DFT results

Crystal, Symmetry, Case, Functional, Remark, Result, observed
AuCuNiSn, Pmn21, -, PET-OMat-S (machine-learned potential), -, atomic volume 15.4 Å^3/atom, -
HfTi2TaO8, "Pmmm, no. 47", -, DFT (PBE), -, "mass per unit volume 6.938 g/cm³; ⟨dNN⟩ 2.014 Å; lattice parameter a 3.070 Å; length of lattice vector b 6.725 Å; cell parameter along the c axis 6.762 Å; ⟨dNN⟩ (Ta site, 6-fold coordination) 2.018 Å", -
ReSTe, "P63mc, no. 186", -, PBE+D3(BJ), -, density of states within about 0.2 eV of the Fermi energy 0.776 states/eV per atom; VRH shear modulus G 34.01 GPa; Young's modulus (Voigt–Reuss–Hill average) 85.51 GPa; single-crystal elastic constant C11 143.8 GPa; single-crystal elastic constant C12 27.73 GPa; single-crystal elastic constant C13 35.10 GPa, -
LiNbO3, "C2/c, no. 15", -, WC, -, atomic volume 12.1 Å^3/atom, "LiNbO3 (R3c): volume = 10.62 Å³/atom (293 K, diffraction)"
Li6GeWS8, P-42m, -, PET-MAD-S 1.6 (machine-learned potential), -, softest optical mode frequency at q = 0 (negative if unstable) 25.18 cm^-1, -
MoTe2, -, "two-dimensional (2D) nanosheet, uniaxial strain εyy = -1.6%, y in-plane and ⊥ shortest lattice vector", DFT (r2SCAN), -, E_vac − E_CBM 3.86 eV, -
wurtzite MgTe, -, -, DFT (PBE), -, lattice parameter a 4.608 Å; cell parameter along the c axis 7.501 Å; mass per unit volume 3.658 g/cm³; ⟨dNN⟩ 2.817 Å; smallest separation between any magnesium atom and another atom 2.817 Å, "a = 4.53, c = 7.35 Å (wurtzite), density = 3.85 g/cm³ (wurtzite)"
Co3PdSi4, "R3, no. 146", -, MACE-MPA-0 (machine-learned potential), -, atomic volume 11.5 Å^3/atom, -
ZrSiC2, "P3m1, no. 156", -, DFT (r2SCAN), -, calculated direct band gap 1.435 eV, -
Sn2CS, "P63/mmc, no. 194", -, DFT (r2SCAN), -, "mass per unit volume 6.462 g/cm³; ⟨dNN⟩ 2.548 Å; lattice parameter a 3.608 Å; cell parameter along the c axis 12.83 Å; ⟨dNN⟩ (Sn site, 3-fold coordination) 2.456 Å", -
ZrSnS4, -, two-dimensional (2D) nanosheet, HSE03, -, E_vac − E_CBM 6.22 eV, -
BaCu3O4, Cmmm, +2.4% shear strain between [100] and [001], SevenNet-l3i5 (machine-learned potential), -, E(ε) − E(0) 0.553 meV/atom; tangential stress 0.474 GPa, -
Al2SeS, "R3m, no. 160", -, DFT (LDA), -, effective mass of electrons 0.44 m_0, -
HfNbN2, "C2/m, no. 12", under uniaxial strain of +2.4% in the [100] direction, DFT (PBE), -, atomic volume 11.4 Å^3/atom, -
Mn3IrAl3Sn, "P-6m2, no. 187", -, DFT (PBE), -, formation energy -0.07 eV/atom, -
Ru3Rh, "P-6m2, no. 187", under biaxial strain of -1.5% in the (0001) plane, DFT (PBEsol), without LO-TO splitting, highest optical phonon frequency at Γ 270 cm^-1, -